First-principles data

1. gallium-I, uniaxially strained by -0.5% along [100]: GGA-PBEsol density 6.075 g/cm3, mean distance to the closest neighbouring atom 2.479 Å, minimum first-shell distance around Ga 2.479 Å, maximum first-shell bond length around gallium 2.770 Å, mean strain normal to the load axis 0.169 % [measured: unstrained Ga (orthorhombic, Cmce): density = 5.907 g/cm³ (293 K)]
2. CuRh (P-3m1), at the lattice parameters of RuRh: GGA-PBEsol basal-plane ρλ 6.325 10⁻¹⁶ Ω m², (ρλ)_c 8.556 10⁻¹⁶ Ω m²
3. wurtzite cadmium telluride (P6_3mc): DFT-LDA cell volume per atom 32.6 Å3/atom [measured: CdTe (F-43m): volume = 34.01 Å³/atom (diffraction)]
4. NaCl-type barium sulphide, -2.4% equibiaxial strain in (110), other strain components zero: HSE06 hybrid DFT calculated Eg 2.96 eV [measured: unstrained BaS (rock salt, Fm-3m): band gap = 3.8 eV]